(100)-oriented ScNiSi3 surface in Cmmm, film thickness 7.6 Å by r2SCAN+rVV10 => work function 4.71 eV
V3W5 in P4/mmm, neutral vanadium on the tungsten site (next to 5 V and 9 W), 32-atom simulation cell, V-rich chemical potentials by optB88-vdW (remark: doubtful: it includes the strain energy of another functional's geometry) => formation energy -0.16 eV
Ba2ZnO3 in C2/c, Bi_Zn, 1 of 4 replaced by AM05 => net spin moment of the cell 1 μB, largest spin moment on one atom 0.415 μB
CaInO2Cl in C2/m, Vac_Cl^×, 30-site supercell, all Δμ = 0 relative to the elemental phases by r2SCAN+rVV10 => formation energy 4.78 eV
Fe2Se3 in R-3c by DFT-HSE06 (remark: doubtful: it includes the strain energy of another functional's geometry) => formation energy 0.05 eV/atom
InGa7N8 in Pm, Mg_Ga (site 2 of 7), 1 of 14 replaced by vdW-DF (remark: doubtful: it includes the strain energy of another functional's geometry) => substitution energy 0.41 eV
InGa2N2As in Imm2, (100) surface, 6.9 Å film by r2SCAN+SOC (remark: doubtful: it includes the strain energy of another functional's geometry) => surface energy 0.67 J/m2
Tl2SnF2BrCl3 in C2 by r2SCAN+rVV10 => hole mass (harmonic mean over directions) 0.757 m_e, energy of mixing from Tl2SnF2Cl4 and Tl2SnF2Br4 in the C2/m structure 0.915 meV/atom
WMo3S6Se2 in Imm2, neutral H interstitial, 24-atom cell by r2SCAN+rVV10 (remark: doubtful) => net spin moment of the cell 0.123 μB, largest spin moment on one atom 0.043 μB
(100)-oriented Fe4Pt3Pd2 surface in C2/m, film thickness 8.0 Å by DFT-HSE06 => net magnetic moment 1.71 μB/atom
HfZrPt2AlBi in I-4 by r2SCANh (remark: doubtful: it includes the strain energy of another functional's geometry) => energy of mixing from Zr2Pt2AlBi and Hf2Pt2AlBi in the I-42d structure -0.091 meV/atom
LiAuP2 in Cc, Pd_Au, 1 of 10 replaced by DFT-PBEsol => substitution energy 0.18 eV
ScAg3As2O7N in Cm, well-separated dopants by GW (G0W0@r2SCAN) (remark: doubtful) => calculated widest gap near the Fermi level 1.304 eV, calculated gap between filled and empty levels 1.304 eV
Cr3Se8 in R-3, Vac_Se^× (4-fold site), 33-atom host supercell by HSEsol => net spin moment of the cell 26.02 μB, largest spin moment on one atom 3.255 μB
Zr2CuAs4 in P-4m2, Sn_As (site 1 of 3), 1 of 16 replaced by r2SCAN+SOC => density of states within about 0.4 eV of the Fermi level 0.228 states/eV per atom
2H-VSe2, sheet, 1-layer by DFT (LDA) => net magnetic moment 0.33 μB/atom
Ag2SbAlS4 in P1, Se_S (site 3 of 4), 1 of 16 replaced by DFT-PBEsol => lattice constant a 5.525 Å, lattice constant b 5.673 Å, lattice constant c 6.496 Å, mean distance from the doped site to its 4 nearest neighbours 2.596 Å, change in volume per atom 0.736 %
(010)-oriented Y2CoSi2 surface in C2/m, film thickness 6.1 Å by DFT-r2SCAN => work function 3.73 eV
MgFeIr2 in Fm-3m by DFT-PBEsol => elastic constant C12 171.3 GPa, elastic constant C44 134.1 GPa, largest spin moment on one atom 3.094 μB, magnetocrystalline anisotropy (positive for an easy axis) 0.000 meV/atom, magnetocrystalline anisotropy per volume (positive for an easy axis) 0.000 MJ/m³, orbital moment of the most magnetic element 0.121 μB
LaCu2BiO2Te2 in P4mm, neutral Te-on-Cu antisite, 32-atom cell by DFT-r2SCAN => calculated gap between filled and empty levels 0.000 eV
H2MnOCl2 in Pnma by DFT-PBEsol => formation energy -1.09 eV/atom; vs measured: formation enthalpy = -1.364 eV/atom (298 K, quoted from the National Bureau of Standards tables)
Au4Si, (110) film, about 8 Å thick by MS-PBEl => work function 4.43 eV
LaNi4B in P6/mmm, C_B, 1 of 6 replaced by PET-OMAD-S (machine-learned potential) => substitution energy 0.92 eV
RuPtP, (110) film, approximately 8 Å thick by HISS+SOC => calculated band gap 0.00 eV